Simulation summary

DFT-LDA run on Mo2Zr Laves phase, at 10 GPa finished: volume = 16.8 Å³/atom [experimental value: Mo2Zr (Fd-3m) at ambient pressure: volume 17.92 Å³/atom (diffraction)]
GGA-PBEsol run on AlB2-type scandium diboride finished: density of states within about 0.2 eV of the Fermi level = 0.307 states/eV per atom, mean Fermi velocity = 6.080 10⁵ m/s, shear modulus (Hill average) = 202.3 GPa, Young's modulus (Hill average) = 454.3 GPa, elastic constant C11 = 512.4 GPa, elastic constant C12 = 50.41 GPa [experimental value: Young's modulus 480 GPa (experiment quoted from Levchenko et al.)]
GGA-PBEsol run on B2 nickel monoaluminide (Pm-3m) finished: volume = 11.7 Å³/atom [experimental value: volume 11.96 Å³/atom (diffraction)]
GGA-PBEsol run on calcite-type cadmium carbonate, +1.5% uniaxial strain along [0001] finished: lattice constant a = 4.931 Å, lattice constant c = 16.46 Å, density = 4.955 g/cm³, mean distance to the nearest neighbour = 1.493 Å, shortest distance from Cd to its first shell of neighbours = 2.299 Å, longest distance from Cd to its first shell of neighbours = 2.299 Å [experimental value: unstrained CdCO3 (calcite type (otavite), R-3c): density 5.0265 g/cm³ (299 K, X-ray diffraction); unstrained CdCO3 (calcite type, R-3c): a = 4.923, c = 16.287 Å]
GGA-PBE run on BN (P-6m2) finished: volume = 5.9 Å³/atom [experimental value: BN (F-43m): volume 5.91 Å³/atom (diffraction)]
PET-MAD-S 1.6 (machine-learned potential) run on tetragonal LiKSe (P4/nmm) finished: volume = 24.4 Å³/atom [experimental value: volume 24.62 Å³/atom (diffraction)]
GGA-PBEsol run on hexagonal MoTaC2 (P-6m2) finished: elastic constant C13 = 161.3 GPa, elastic constant C33 = 837.6 GPa, elastic constant C44 = 173.6 GPa, Drude plasma energy (mean over directions) = 4.571 eV, Drude plasma energy (in the basal plane) = 5.169 eV, Drude plasma energy (along c) = 3.040 eV
GGA-PBEsol run on zinc-blende AlP (F-43m), +0.5% biaxial strain in the (001) plane finished: hole mass (harmonic mean over directions) = 0.343 m_e, energy relative to the unstrained cell = 0.364 meV/atom, mean in-plane stress, positive in tension = 0.617 GPa